DFT results

Task: estimate the DFT (PBEsol) result for K3RbGe2As4 in No. 8 (-2% uniaxial strain along [100]).
Answer: lowest optical phonon frequency at Γ (imaginary shown as negative) 55.56 cm⁻¹

Task: estimate the r2SCAN+D3(BJ) result for HfSnS3Se in No. 6.
Answer: mass per unit volume 5.490 g/cc, average nearest-neighbor distance ⟨dNN⟩ 2.566 Å, lattice parameter along the a axis 6.027 Å, length of lattice vector b 3.671 Å, c-axis lattice parameter 6.460 Å and angle β between the conventional lattice vectors a and c 91.59 degrees

Q: What does r2SCAN meta-GGA give for Rb2LiRhBr6 in No. 164 (+3% uniaxial strain along [11-20], other dimensions held)?
A: The strain energy per atom is 2.206 meV per atom and the applied uniaxial stress (σ > 0 for tension) is 0.724 GPa.

Q: What does r2SCAN meta-GGA give for YNi4Ge in No. 65?
A: The atomic volume is 14 Å3/atom.

Q: What does HISS give for Bi4S3SeTe2 in No. 160?
A: The computed energy gap is 0.6 eV.

Task: estimate the DFT (PBEsol) result for Cs2PtF4Cl2 in No. 139.
Answer: Debye temperature from elastic constants 137.2 K

Q: What does OFR2 give for RbTlIn2Cl4 in No. 10 (+1.2% biaxial strain in the (010) plane)?
A: The atomic volume is 32 Å3/atom.

Task: estimate the PET-OMat-S+D3(BJ) (machine-learned potential) result for MgZnS2 in No. 156 (+1.2% biaxial strain in the (0001) plane).
Answer: strain energy per atom 2.099 meV per atom and mean in-plane stress σ∥ (positive = tensile) 1.297 GPa

Q: What does r2SCAN meta-GGA give for CsK2OI in P4/mmm (remark: doubtful: the cell and its end members may not have kept one structure)?
A: The energy of mixing ΔE_mix (reference states: K3OI and Cs3OI, both in space group Pm-3m) is 28.90 meV per atom.

Q: What does WC give for Cd2Zn3Te5 in No. 119?
A: The computed min. direct gap is 0.774 eV.
Experiment gives Cd0.4Zn0.6Te (alloy, zincblende, F-43m) an optical gap of 1.7 eV (film, direct, thermally evaporated, annealed at 400 C in Ar, UV-VIS-NIR spectroscopy).

Task: estimate the DFT-LDA result for Hf2RuNi in No. 123.
Answer: atomic volume 16 Å3/atom

Q: What does r2SCAN+D3(BJ) give for Zr2SnS5Se in P3m1 (at 3 GPa)?
A: The lattice parameter along the a axis is 3.643 Å, the c-axis lattice parameter is 16.91 Å, the mass per unit volume is 4.618 g/cc, the average nearest-neighbor distance ⟨dNN⟩ is 2.561 Å, the shortest bond length from Se to its first coordination sphere is 2.665 Å and the d_max from Se to its first coordination shell is 2.665 Å.

Task: estimate the GFN1-xTB (tight binding) result for Ge3Si in No. 51.
Answer: atomic volume 24 Å3/atom

Q: What does MACE-MPA-0 (machine-learned potential) give for LaHgS2 in No. 51 (on the lattice of LaAuS2)?
A: The lowest optical phonon frequency at Γ (imaginary shown as negative) is -101.3 cm⁻¹.

Q: What does MACE-MPA-0 (machine-learned potential) give for KNaCdO2 in C2/m (on the lattice of RbNaCdO2) (remark: without LO-TO splitting)?
A: The highest Γ-point phonon frequency is 432 cm⁻¹.

Task: estimate the DFT (PBEsol) result for Zn4OTe3 in No. 215 (+1.5% biaxial strain in the (001) plane).
Answer: atomic volume 23 Å3/atom

Q: What does r2SCAN meta-GGA give for SrCa2Sb2 in No. 164?
A: The atomic volume is 37 Å3/atom.

Task: estimate the DFT (PBEsol) result for CaZn3Ga in No. 107.
Answer: lowest optical phonon frequency at Γ (imaginary shown as negative) 69.28 cm⁻¹, phonon-limited basal-plane resistivity at room temperature 12.87 uOhm cm, phonon-limited electrical resistivity ρc at room temperature 10.99 uOhm cm, electron-phonon coupling strength λ 0.478 and average distance an electron travels between collisions at room temperature 8.442 nm

Q: What does PET-OMat-S (machine-learned potential) give for Ge4STe3 in No. 12?
A: The bulk modulus is 48 GPa.

Q: What does DFT (PBEsol) give for NbVN2 in Pmc21 (remark: doubtful)?
A: The electrical resistivity at 300 K is 34 uOhm cm.

Q: What does r2SCAN meta-GGA give for RbTlI2O6 in No. 6?
A: The atomic volume is 19 Å3/atom.

Q: What does HSE06+D3 give for 1T-hafnium diselenide in No. 164 (-1.6% uniaxial strain along [1-100])?
A: The computed min. direct gap is 2.064 eV, the strain energy per atom is 2.518 meV per atom and the applied uniaxial stress (σ > 0 for tension) is -1.898 GPa.
Experimentally, unstrained HfSe2 (1T, P-3m1) has a smallest direct gap of 2.02 eV (reflectivity).

Q: What does r2SCAN+D3(BJ) give for AlBr2I in No. 2?
A: The d_max from I to its first coordination shell is 2.474 Å.

Task: estimate the mBJ result for MgGa2PbN4 in No. 25 (remark: doubtful).
Answer: harmonic average of the effective mass of holes over crystal directions 1.458 m₀

Q: What does DFT (PBEsol) give for CsLaTe2 in P63/mmc?
A: The lowest optical phonon frequency at Γ (imaginary shown as negative) is 27.63 cm⁻¹, the direction-averaged optical dielectric constant is 6.359, the mean phonon thermal conductivity κph at a temperature of 300 K is 1.667 W m-1 K-1, the 300 K lattice thermal conductivity (LTC) transverse to the c axis is 1.912 W m-1 K-1, the phonon thermal conductivity along the c-axis at room temperature is 1.176 W m-1 K-1 and the average lattice thermal conductivity of the isotopically pure crystal at room temperature is 1.671 W m-1 K-1.

Q: What does r2SCAN meta-GGA give for Sc2IrPd in No. 123?
A: The density of states within about 0.2 eV of the Fermi energy is 0.438 states/eV per atom and the avg. Fermi velocity vF is 5.957 10⁵ m/s.

Task: estimate the r2SCAN meta-GGA result for La4P3Sb in No. 65.
Answer: bulk modulus 69 GPa

Q: What does vdW-DF-cx give for strontium titanate in No. 148 (+3% biaxial strain in the (10-10) plane)?
A: The atomic volume is 14 Å3/atom.
Measurements on unstrained SrTiO3 (Pm-3m) find a volume of 11.85 Å³/atom (diffraction).

Q: What does r2SCAN meta-GGA give for rutile germanium dioxide (+1.5% shear strain between [001] and [100])?
A: The strain energy per atom is 1.044 meV per atom and the shearing stress is 2.386 GPa.

Task: estimate the rev-vdW-DF2 result for Sn2TeS2 in C2/m.
Answer: atomic volume 26 Å3/atom

Q: What does r2SCAN meta-GGA give for Hf2SeS in No. 74?
A: The bulk modulus is 91 GPa.

Task: estimate the AM05 result for VReSb4 in Cm.
Answer: formation enthalpy 0.1 eV per atom